Calculated properties

When α-ZrSi (space group Pnma) (on the r2SCAN structure) is calculated with RPA (remark: from hcp Zr), the enthalpy of formation is -0.93 eV atom⁻¹. Experimentally, ZrSi (Pnma) has a formation enthalpy of -37 kcal/mol (FeB type, 298 K).

When rock-salt magnesium sulfide (space group Fm-3m, cubic) is calculated with r2SCAN meta-GGA, the maximum phonon frequency at Γ with the non-analytical term correction is 407 cm⁻¹ and the longitudinal optical phonon frequency at the Γ point is 407 cm⁻¹. When it is measured, the zone-centre LO phonon is 430 cm⁻¹ (NaCl type).

When alpha-sodium antimony disulfide is calculated with BLYP, the V/N is 27.0 A^3/atom. Experiment gives NaSbS2 (P-1) a volume of 23.95 Å³/atom (diffraction).

When orthorhombic lithium metagermanate (Li2GeO3) (space group Cmc21, orthorhombic) is calculated with optB88-vdW (remark: without LO-TO splitting), the highest phonon wavenumber at q = 0 (without LO–TO splitting) is 775 cm⁻¹.

We ran r²SCAN+D3 on calcium magnesium orthosilicate olivine and found that its c33 is 238 GPa, its c44 is 66.0 GPa and its c66 is 52.6 GPa.

We ran DFT-LDA on orthorhombic CuGeO3 (space group Pmma) and found that its spin moment per Cu atom is 0.51 Bohr magnetons.

We ran PET-MAD, Reuss's bound at 300 K, on a structure that the potential relaxed and DFT didn't on B1 titanium carbide and found that its bulk modulus is 239 GPa. Measurements on it find a bulk modulus of 242 GPa (NaCl structure, from elastic constants).

When orthorhombic cesium tetrachloromercurate (Cs2HgCl4) (space group Pnma, orthorhombic) is calculated with vdW-DF-cx, the enthalpy of formation is -1.58 eV atom⁻¹.